First-principles data

epsilon-Au3In, 9 GPa / PBEsol / atomic volume 17.0 Å³/atom; vs experiment: Au3In (Pmmn) at ambient pressure: volume = 17.98 Å³/atom (diffraction)
TbRu2B2 (space group I4/mmm), -0.5% uniaxial strain along [110] / PET-OMat-S (machine-learned potential) / softest optical mode frequency at q = 0 (negative if unstable) 94.69 1/cm
alpha-ZnP2 (space group P43212), +3% shear strain between [001] and [100] / PBEsol / ΔE vs. the undeformed cell 2.552 meV/atom / tangential stress 1.381 GPa
Zr3S4Te2 (space group P3m1), (0001) in-plane biaxial strain of -3%, no out-of-plane cell relaxation / LAK / D(E) averaged from about 0.2 eV below to about 0.2 eV above E_F 0.250 states/eV per atom
Zr2In (space group P63/mmc) / HSE06 / atomic volume 22.3 Å³/atom
Au2O3 (space group Fdd2) / PBEsol0 / calculated band gap 3.36 eV
Nb2PtAl3 (space group P3m1) / r2SCAN / E_f -0.27 eV/atom
RbLiCd3O4 (space group Cm) / r2SCAN / softest optical mode frequency at q = 0 (negative if unstable) 63.00 1/cm